Calculated properties

With WC, we obtain for an isolated sheet of WSeTe a computed band gap of 1.44 eV.
Calculations on CrPt5 (space group P4/mmm) (+1% biaxial strain in the (001) plane, other dimensions held) with PBEsol yield a computed band gap of 0.00 eV.
In the lab, unstrained HgO (Pnma) shows a band gap of 1.9 eV (powder). Calculations on trigonal HgO (mercury monoxide) (space group P3₂21) ((101̄0) in-plane biaxial strain of -1.5%) with r2SCAN-L yield a computed band gap of 1.49 eV.
With HSEsol, we obtain for orthorhombic Sn₂V (space group Fddd) a computed band gap of 0.00 eV.
Experimentally, Al0.40Ga0.60As (alloy, F-43m) has a band gap of 1.92 eV (film, 296 K, band-edge photoluminescence peak energy, composition by AES). Calculations on Al2Ga3As5 (space group Imm2) with GW (G0W0@r2SCAN) (remark: doubtful: the k-points may have missed a band edge, or a crossing of bands) yield a computed band gap of 1.96 eV.
Calculations on orthorhombic Al₆NiRh₃ (space group Amm2) (at 12 gigapascals) with BEEF-vdW yield a computed band gap of 0.00 eV.
With SCAN+rVV10, we obtain for monoclinic Au₂AgPd₄ (space group C2) (Imm2-ordered) a computed band gap of 0.00 eV.
With HSE06+D3, we obtain for TeAsI (space group P21/m) a computed band gap of 1.31 eV.
Calculations on MoNi2Cu (space group P4/mmm) with LAK yield a computed band gap of 0.00 eV.
Calculations on monoclinic NbScSr₂O₆ (space group C2/m) with WC yield a computed band gap of 2.93 eV.
With DD-r2SCANH, we obtain for C4H8N10O8 (space group P-1) (+3% biaxial strain in the (001) plane) a computed band gap of 5.43 eV.
With HSE06, we obtain for K2NiF4-type dicalcium germanate ((100) in-plane biaxial strain of -0.75%) a computed band gap of 5.22 eV.
Experimentally, TiS2 (1T, P-3m1) has a band gap of 0.17 eV. Calculations on hexagonal TiS₂ (titanium disulphide) (space group P6₃mc) with HSE06 yield a computed band gap of 0.73 eV.
With HSE06, we obtain for hexagonal TiCr₂AlC₂ (chromium titanium aluminium carbide) (space group P6₃/mmc) (+2% [0001] uniaxial strain) a computed band gap of 0.00 eV.
Calculations on orthorhombic CuAgCo₄ (space group Amm2) with PBEsol yield a computed band gap of 0.00 eV.
Calculations on tetragonal Al₅CuRh₄ (space group P4/mmm) ((001) in-plane biaxial strain of -2.4%) with HSE06 yield a computed band gap of 0.00 eV.